Simulation summary

With RPBE+D3, we obtain for CuPt-ordered In0.5Ga0.5P [No. 160] a frequency of the lowest Γ-point optical mode (negative values denote imaginary frequencies) of 60.99 cm⁻¹.

Calculations on a sheet of Bi2Te3 (+2.25% biaxial strain in its plane) with DFT (PBE) yield a frequency of the lowest Γ-point optical mode (negative values denote imaginary frequencies) of 34.80 cm⁻¹.

Calculations on CdCl2 [R-3m] (+2% biaxial strain in the (0001) plane, other dimensions held) with PBE+D3(BJ) yield a frequency of the lowest Γ-point optical mode (negative values denote imaginary frequencies) of 122.0 cm⁻¹, an ε_∞ (isotropic average) of 3.391, a directionally averaged long-wavelength refractive index of 1.842 and a Δn (n_e − n_o) of -0.199. As measured, unstrained CdCl2 (R-3m) has a refractive index of 1.85 (at 589 nm, middle principal value).

Calculations on orthorhombic NbTaAsP [No. 44] with PET-OMat-S (machine-learned potential) yield a frequency of the lowest Γ-point optical mode (negative values denote imaginary frequencies) of 134.4 cm⁻¹.

Calculations on rhombohedral ordered AlP0.5Sb0.5 [No. 160] with RPBE yield a frequency of the lowest Γ-point optical mode (negative values denote imaginary frequencies) of 77.08 cm⁻¹.

With PET-OMat-S (machine-learned potential), we obtain for chalcopyrite MgSiAs2 [I-42d] a frequency of the lowest Γ-point optical mode (negative values denote imaginary frequencies) of 76.32 cm⁻¹.

Calculations on monoclinic ordered Cd0.25Zn0.75Te [No. 8] with DFT (PBEsol) yield a frequency of the lowest Γ-point optical mode (negative values denote imaginary frequencies) of 30.96 cm⁻¹.

Calculations on rock-salt RbF (-3% (110) biaxial strain, out-of-plane dimension fixed) with DFT (PBE) yield a frequency of the lowest Γ-point optical mode (negative values denote imaginary frequencies) of 146.4 cm⁻¹.

With MACE-MPA-0 (machine-learned potential), we obtain for CaNiOS [Pmmm] (remark: doubtful: it relaxed to a cell whose proportions differ from the given one's by over 8%) a frequency of the lowest Γ-point optical mode (negative values denote imaginary frequencies) of -160.5 cm⁻¹.

With DFT (PBEsol), we obtain for trigonal Mg2ZnO3 (magnesium zinc oxide) [No. 164] (-1.6% [0001] uniaxial strain) a frequency of the lowest Γ-point optical mode (negative values denote imaginary frequencies) of 144.9 cm⁻¹, an ε_∞ (isotropic average) of 3.783, a directionally averaged long-wavelength refractive index of 1.945 and a Δn (n_e − n_o) of -0.031.

With DFT (PBEsol), we obtain for tetragonal ordered InP0.5As0.5 [No. 115] (at p = 4 GPa) a frequency of the lowest Γ-point optical mode (negative values denote imaginary frequencies) of 55.31 cm⁻¹.

With MACE-MPA-0+D3(BJ) (machine-learned potential), we obtain for orthorhombic Ba2SrTi3O9 (barium strontium titanium oxide) [No. 65] a frequency of the lowest Γ-point optical mode (negative values denote imaginary frequencies) of -162.8 cm⁻¹.

Calculations on Al4PAs3 [R3m] with MACE-MPA-0 (machine-learned potential) yield a frequency of the lowest Γ-point optical mode (negative values denote imaginary frequencies) of 63.44 cm⁻¹.

Calculations on CuAu-ordered In0.5Ga0.5Sb (+2.4% [100] uniaxial strain) with MACE-MPA-0 (machine-learned potential) yield a frequency of the lowest Γ-point optical mode (negative values denote imaginary frequencies) of 51.20 cm⁻¹.

Calculations on K2SrC2O6 [R-3m] with DFT (PBEsol) yield a frequency of the lowest Γ-point optical mode (negative values denote imaginary frequencies) of 62.41 cm⁻¹, an ε_∞ (isotropic average) of 2.549, a directionally averaged long-wavelength refractive index of 1.596 and a Δn (n_e − n_o) of -0.163.

With GFN1-xTB (tight binding), we obtain for rock-salt InN (uniaxial [001] strain of +1.5%, laterally clamped) a frequency of the lowest Γ-point optical mode (negative values denote imaginary frequencies) of 221.1 cm⁻¹.

With PET-OMat-S (machine-learned potential), we obtain for Bi3Sb [Pm] a frequency of the lowest Γ-point optical mode (negative values denote imaginary frequencies) of 31.17 cm⁻¹.

With MACE-MPA-0 (machine-learned potential), we obtain for tetragonal CaAuNiP2 (calcium gold nickel phosphide) [No. 119] a frequency of the lowest Γ-point optical mode (negative values denote imaginary frequencies) of 12.64 cm⁻¹.

With DFT (PBEsol), we obtain for Pb2ZrTiO6 [I4mm] (+1.5% biaxial strain in the (001) plane) a frequency of the lowest Γ-point optical mode (negative values denote imaginary frequencies) of -50.58 cm⁻¹, an ε_∞ (isotropic average) of 6.951, a directionally averaged long-wavelength refractive index of 2.636 and a Δn (n_e − n_o) of -0.032. In the lab, PbZr0.5Ti0.5O3 (alloy, P4mm) shows a refractive index of 2.54 (film, ellipsometry at 633 nm). In the lab, PbZr0.5Ti0.5O3 (perovskite, P4mm) shows an electronic permittivity of 5.64 (film, spectroscopic ellipsometry).

With PET-OMAD-S (machine-learned potential), we obtain for rhombohedral LaKAsCl [No. 160] a frequency of the lowest Γ-point optical mode (negative values denote imaginary frequencies) of 80.62 cm⁻¹.

With DFT (PBEsol), we obtain for 4H-ZnS [P63mc] (-1.6% biaxial strain in the (0001) plane) a frequency of the lowest Γ-point optical mode (negative values denote imaginary frequencies) of 47.78 cm⁻¹.

With CHGNet 0.3.0 (machine-learned potential), we obtain for cubic Ca2AuAs (calcium gold arsenide) [No. 225] ((110) in-plane biaxial strain of +1.5%) a frequency of the lowest Γ-point optical mode (negative values denote imaginary frequencies) of 17.07 cm⁻¹.

Calculations on rhombohedral Mg-Au-Cu compound Mg2AuCu3 [No. 166] with EAM (force field) yield a frequency of the lowest Γ-point optical mode (negative values denote imaginary frequencies) of 37.80 cm⁻¹.

With MACE-MPA-0 (machine-learned potential), we obtain for PdGeAs [F-43m] a frequency of the lowest Γ-point optical mode (negative values denote imaginary frequencies) of 121.8 cm⁻¹.

Calculations on PbSnTe2 [P4/mmm] (+1.5% uniaxial strain along [100]) with vdW-DF yield a frequency of the lowest Γ-point optical mode (negative values denote imaginary frequencies) of -58.76 cm⁻¹.

With SevenNet-l3i5 (machine-learned potential), we obtain for tetragonal Ti4CAs [No. 119] a frequency of the lowest Γ-point optical mode (negative values denote imaginary frequencies) of -41.15 cm⁻¹.

With DFT (PBEsol), we obtain for cubic Li-Pd-Sn compound LiPdSn2 [No. 225] (cell parameters taken from LiPdGa2) a frequency of the lowest Γ-point optical mode (negative values denote imaginary frequencies) of 176.0 cm⁻¹.

With r2SCAN meta-GGA, we obtain for tetragonal WGe2 (tungsten germanide) [No. 139] a frequency of the lowest Γ-point optical mode (negative values denote imaginary frequencies) of 168.2 cm⁻¹.

With PBE+D3(BJ), we obtain for beta-InSe ((0001) in-plane biaxial strain of -4.5%) a frequency of the lowest Γ-point optical mode (negative values denote imaginary frequencies) of 20.01 cm⁻¹.

With DFT (PBEsol), we obtain for trigonal InAl5As6 (indium aluminum arsenide) [No. 156] a frequency of the lowest Γ-point optical mode (negative values denote imaginary frequencies) of 33.86 cm⁻¹.

Calculations on orthorhombic GeSi2 [No. 44] (at p = 1 GPa) with DFT-LDA yield a frequency of the lowest Γ-point optical mode (negative values denote imaginary frequencies) of 102.9 cm⁻¹.

With PET-MAD-S 1.6 (machine-learned potential), we obtain for cubic GeS2 [No. 205] a frequency of the lowest Γ-point optical mode (negative values denote imaginary frequencies) of 33.10 cm⁻¹.